crystal & symmetry & case & observed & functional & remark & result \\
\hline
cubic Cs2 F6 Mo1 Na1 & Fm-3m & - & - & revTPSS & - & net magnetization 0.3 Bohr magnetons per atom \\
alpha-Li$_{3}$Sb & - & - & - & PBEsol on HSE06 bands + spin-orbit coupling & - & electron mobility (directional average, 300 K) 231.2 cm²/Vs; μ$_{e}$,ab (300 K) 228.3 cm²/Vs; c-axis electron mobility at 300 K 237.1 cm²/Vs; one-third of the trace of the hole mobility tensor at 300 K 141.0 cm²/Vs; hole mobility perpendicular to the c axis at 300 K 184.9 cm²/Vs; μ$_{h}$ along c at 300 K 53.11 cm²/Vs \\
trigonal In3 N2 P1 & P3m1 & under uniaxial strain of +3% in the [11-20] direction, other dimensions fixed & - & DFT-r2SCAN & - & average DOS within approximately ±0.4 eV of the Fermi level 0.065 states/eV per atom; E(ε) − E(0) 7.787 meV atom⁻¹; uniaxial tensile stress (negative in compression) 4.425 GPa \\
ZnCd2S2Te & Cm & - & - & WC & doubtful: it includes the strain energy of another functional's geometry & mixing enthalpy with respect to Imm2 Zn$_{3}$S$_{2}$Te and Imm2 Cd$_{3}$S$_{2}$Te 10.06 meV atom⁻¹ \\
tetragonal In1 Pd6 V1 & P4/mmm & - & - & SCAN & doubtful: it includes the strain energy of another functional's geometry & formation enthalpy -0.4 eV per atom \\
VPbO2 & R-3m & +2% uniaxial strain along [11-20], other dimensions held & - & DFT-PBEsol & - & min. optical phonon freq. at Γ (imag. as negative) 36.06 cm-1 \\
cubic Fe3 Ge1 & Fm-3m & (110)-plane biaxial strain: +2% & unstrained Fe3 Ge1 (Fm-3m): saturation moment per atom 1.323 μB (saturation magnetisation) & DFT-r2SCAN & - & net magnetization 1.8 Bohr magnetons per atom \\
Ag2CdSiTe4 & I-42m & - & - & PET-OMAD-S (machine-learned potential) & - & bulk modulus B 45 GPa \\
cubic Ge1 O2 & Pa-3 & - & - & DFT-PBEsol & - & min. optical phonon freq. at Γ (imag. as negative) 176.0 cm-1 \\
rhombohedral Fe3 P2 Ti2 & R3m & keeping the Ti$_{2}$Ru$_{3}$P$_{2}$ lattice & - & WC & - & computed band gap E$_{g}$ 0.6 eV \\
trigonal Pt1 S6 Sn1 Ti1 & P3m1 & - & - & DFT (LDA) & - & computed direct band gap 0.497 eV \\
AgMg5 & P-62m & - & - & DFT-HSE06 & - & computed band gap E$_{g}$ 0.0 eV \\